Simulation summary

intermetallic Nb₆MnIn in No. 200 was studied in DFT-PBEsol, where its volume equals 17.0 Å³ per atom.
ScAgGe2 in P4/nmm was studied in BEEF-vdW, where its volume equals 18.7 Å³ per atom.
Within HSE06+D3, β-PbO (+1.6% uniaxial deformation along [001]) is found to have a volume of 20.2 Å³ per atom. Experimentally, unstrained PbO (Pbcm) has a volume of 19.08 Å³/atom (diffraction).
BaSn₂Te₃ (barium tin telluride) in No. 164 (ordering with P3̄m1 symmetry, 33% of pairs unlike) was studied in DFT-HSE06, where its volume equals 35.9 Å³ per atom.
Within SevenNet-0 (machine-learned potential), Mg₂Hg₃Zn₂Te₇ (magnesium mercury zinc telluride) in No. 160 is found to have a volume of 34.0 Å³ per atom.
Y5Ge2O12 in C2/m (-3.6% uniaxial strain along [100]) was studied in DFT-r2SCAN, where its volume equals 12.6 Å³ per atom.
Within PET-MAD-S 1.6 (machine-learned potential), Fr₃YLu₂S₆ (francium yttrium lutetium sulfide) in No. 12 is found to have a volume of 29.2 Å³ per atom.
Within r2SCAN+rVV10, intermetallic Mn₇Cr in No. 139 (remark: doubtful) is found to have a volume of 15.2 Å³ per atom.
Within DFT-HSE06, Pd₆SbTe₂ in No. 107 (under 10 GPa) is found to have a volume of 17.6 Å³ per atom.
LiBa2O6Br in Fm-3m was studied in DFT (LDA), where its volume equals 12.5 Å³ per atom.
Within HSE06+D3(BJ), TaS₂ (tantalum sulfide) in No. 42 is found to have a volume of 18.4 Å³ per atom. In the lab, TaS2 (P63/mmc) shows a volume of 19.18 Å³/atom (diffraction).
Ag4Al3GaTe8 in Cm (-1.5% uniaxial strain along [001]) was studied in DFT-PBEsol, where its volume equals 30.0 Å³ per atom.
Within DFT-PBEsol, GaAl₂BN₄ in No. 10 is found to have a volume of 8.2 Å³ per atom.
GaVO₄ (gallium vanadium oxide) in No. 30 was studied in DFT (LDA), where its volume equals 9.5 Å³ per atom.
MgMnSe₂ (magnesium manganese selenide) in No. 115 ((001) biaxial strain, ε = +1%) was studied in PET-OMat-S (machine-learned potential), where its volume equals 26.4 Å³ per atom.
Within optB88-vdW, O in No. 139 (under 6 GPa) is found to have a volume of 9.4 Å³ per atom.